Calculated properties

HgZnSTe (I2$_{1}$2$_{1}$2$_{1}$, orthorhombic), neutral vacancy on the mercury sublattice, 32-atom cell
functional: DFT-LDA
theoretical widest gap near the Fermi level: 0.589 eV
theoretical gap between filled and empty levels: 0.589 eV

delafossite AgAlO2 (R-3m)
functional: AM05
theoretical widest gap near the Fermi level: 1.485 eV
theoretical gap between filled and empty levels: 1.485 eV
measured: optical gap = 3.6 eV (powder, diffuse reflectance)

Mg$_{2}$Cd$_{2}$ZnTe$_{5}$ (Cm, monoclinic), antimony dopant on a tellurium site (site 1 of 5), 1 in 15
functional: r2SCAN meta-GGA
remark: doubtful: the moment doesn't fit the electron count, so bands are partly filled on this k-mesh
theoretical widest gap near the Fermi level: 1.292 eV
theoretical gap between filled and empty levels: 0.000 eV

Cd4Zn2S3Te3 (P3m1)
functional: TM
theoretical widest gap near the Fermi level: 0.305 eV
theoretical gap between filled and empty levels: 0.305 eV

In$_{4}$Se$_{3}$S, neutral vacancy on the selenium sublattice (site 3 of 6) in a sheet, 32-atom cell
functional: PBEsol+D3
theoretical widest gap near the Fermi level: 0.709 eV
theoretical gap between filled and empty levels: 0.709 eV

BaLaNO (Pmc2$_{1}$, orthorhombic), neutral interstitial fluorine atom, 32-atom cell
functional: r²SCAN0
remark: doubtful: the run may have ended in a false, metastable or unconverged electronic or spin state
theoretical widest gap near the Fermi level: 2.270 eV
theoretical gap between filled and empty levels: 0.000 eV
net spin moment of the cell: 0.500 μB
largest spin moment on one atom: 0.212 μB

Cs3YF6 (P-1), neutral F vacancy (site 3 of 3), 30-atom cell
functional: DD-PBE0
theoretical widest gap near the Fermi level: 7.309 eV
theoretical gap between filled and empty levels: 2.755 eV
net spin moment of the cell: 1 μB

delafossite YCuO$_{2}$ (R$\bar{3}$m, rhombohedral)
functional: GW (G₀W₀@r²SCAN)
theoretical widest gap near the Fermi level: 3.646 eV
theoretical gap between filled and empty levels: 3.646 eV
measured: YCuO2 (phase not stated): optical gap = 3.5 eV

AgBC4N4 (P-43m), Cl substituting for C, 3.57% Cl
functional: HSE06 hybrid DFT
theoretical widest gap near the Fermi level: 3.128 eV
theoretical gap between filled and empty levels: 3.128 eV
net spin moment of the cell: 1 μB
largest spin moment on one atom: 0.604 μB

BaFeTeO$_{6}$ (P312, trigonal), neutral tellurium self-interstitial, 27-atom cell
functional: HSE06 hybrid DFT
remark: doubtful
theoretical widest gap near the Fermi level: 1.132 eV

Ga$_{6}$PAs$_{5}$ (P31m, trigonal)
functional: GGA-PBEsol
theoretical widest gap near the Fermi level: 0.642 eV
theoretical gap between filled and empty levels: 0.642 eV

ScAg$_{2}$GaS$_{4}$ (I$\bar{4}$, tetragonal), lead dopant on a gallium site, 1 in 5
functional: r²SCANh
theoretical widest gap near the Fermi level: 1.594 eV
theoretical gap between filled and empty levels: 0.682 eV
net spin moment of the cell: 1 μB
largest spin moment on one atom: 0.120 μB

Zr$_{3}$Ni$_{4}$Sb$_{2}$As$_{2}$ (Fmm2, orthorhombic), neutral arsenic on the antimony site, 33-atom cell
functional: r²SCAN+rVV10
theoretical widest gap near the Fermi level: 0.598 eV
theoretical gap between filled and empty levels: 0.598 eV

La$_{2}$ScFeO$_{6}$ (P$\bar{1}$, triclinic)
functional: HSE06 hybrid DFT
remark: not the ground state; doubtful
theoretical widest gap near the Fermi level: 3.354 eV

TlCuHfSe$_{3}$ (Cmcm, orthorhombic), cadmium dopant on a thallium site, 25% Cd
functional: WC
theoretical widest gap near the Fermi level: 0.269 eV
theoretical gap between filled and empty levels: 0.000 eV

MgPb$_{3}$SnS$_{5}$ (Cm, monoclinic)
functional: GW (G₀W₀@r²SCAN)
theoretical widest gap near the Fermi level: 0.701 eV
theoretical gap between filled and empty levels: 0.701 eV

YRhH$_{6}$ (R$\bar{3}$m, rhombohedral), barium dopant on an yttrium site, 1 in 4
functional: HSE06 hybrid DFT
theoretical widest gap near the Fermi level: 1.787 eV
theoretical gap between filled and empty levels: 0.000 eV

Sb2SSeTe, neutral Se vacancy in a sheet, 20-atom cell
functional: HSEsol
theoretical widest gap near the Fermi level: 0.747 eV
theoretical gap between filled and empty levels: 0.747 eV

In$_{3}$AlN$_{4}$ (Pm, monoclinic), titanium dopant on an aluminum site (site 1 of 2), 1 in 4
functional: GGA-PBEsol
theoretical widest gap near the Fermi level: 0.263 eV
theoretical gap between filled and empty levels: 0.000 eV

Mg$_{5}$ZnO$_{6}$ (P$\bar{3}$m1, trigonal), neutral vacancy on the oxygen sublattice (site 3 of 3), 48-atom cell
functional: vdW-DF3-opt2
theoretical widest gap near the Fermi level: 2.070 eV
theoretical gap between filled and empty levels: 2.070 eV

HgZn3S2Se2 (P3m1), neutral S interstitial, 48-atom cell
functional: HSE06 hybrid DFT
theoretical widest gap near the Fermi level: 0.957 eV
theoretical gap between filled and empty levels: 0.957 eV

VIn$_{7}$Se$_{8}$ (Pm, monoclinic), middle pair
functional: HSE06+D3(BJ)
theoretical widest gap near the Fermi level: 0.935 eV
theoretical gap between filled and empty levels: 0.935 eV
net spin moment of the cell: 4 μB
largest spin moment on one atom: 2.084 μB

Ga3Al3P4As2 (P-4m2), Hg substituting for Ga (next to 4 As), 1 in 12
functional: WC
theoretical widest gap near the Fermi level: 0.914 eV
theoretical gap between filled and empty levels: 0.000 eV

WSTe, isolated sheet
functional: HSE06 hybrid DFT
theoretical widest gap near the Fermi level: 1.785 eV
theoretical gap between filled and empty levels: 1.785 eV

Al5PAs2Sb2 (R3m), neutral Sb-on-As antisite (site 1 of 2), 70-atom cell
functional: TASK
theoretical widest gap near the Fermi level: 1.513 eV
theoretical gap between filled and empty levels: 1.513 eV

Sc$_{3}$In$_{3}$AlN$_{7}$ (R3m, rhombohedral)
functional: GW (G₀W₀@PBEsol)
theoretical widest gap near the Fermi level: 2.137 eV
theoretical gap between filled and empty levels: 2.137 eV

BaMgH$_{4}$ (Cmcm, orthorhombic), bismuth dopant on a magnesium site, 1 in 8
functional: GGA-PBEsol
theoretical widest gap near the Fermi level: 0.678 eV
theoretical gap between filled and empty levels: 0.000 eV

In$_{5}$Al$_{2}$SiSb$_{6}$ (P1, triclinic), close pair
functional: HSE06 hybrid DFT
remark: doubtful
theoretical widest gap near the Fermi level: 0.740 eV

K$_{3}$Ta$_{2}$NbO$_{9}$ (Cmmm, orthorhombic), neutral vacancy on the oxygen sublattice (site 2 of 4), 30-atom cell
functional: r²SCAN+rVV10
remark: doubtful: the moment doesn't fit the electron count, so bands are partly filled on this k-mesh
theoretical widest gap near the Fermi level: 1.720 eV
theoretical gap between filled and empty levels: 0.000 eV

Al$_{5}$P$_{2}$As$_{3}$ (C2, monoclinic), selenium dopant on an arsenic site (site 1 of 2), 16.7% Se
functional: HSE06 hybrid DFT
remark: doubtful: differences from other cells or methods may come from unequal k-meshes, smearings or other settings
theoretical widest gap near the Fermi level: 2.060 eV

GeSi3 (P-4m2)
functional: r2SCAN meta-GGA
theoretical widest gap near the Fermi level: 0.629 eV
theoretical gap between filled and empty levels: 0.629 eV

Ga$_{4}$As$_{3}$Sb (P1, triclinic)
functional: HSE06 hybrid DFT
theoretical widest gap near the Fermi level: 0.525 eV
theoretical gap between filled and empty levels: 0.525 eV
measured: GaAs0.75Sb0.25 (alloy, F-43m): band gap = 1.08 eV (film, 300 K, photoemission)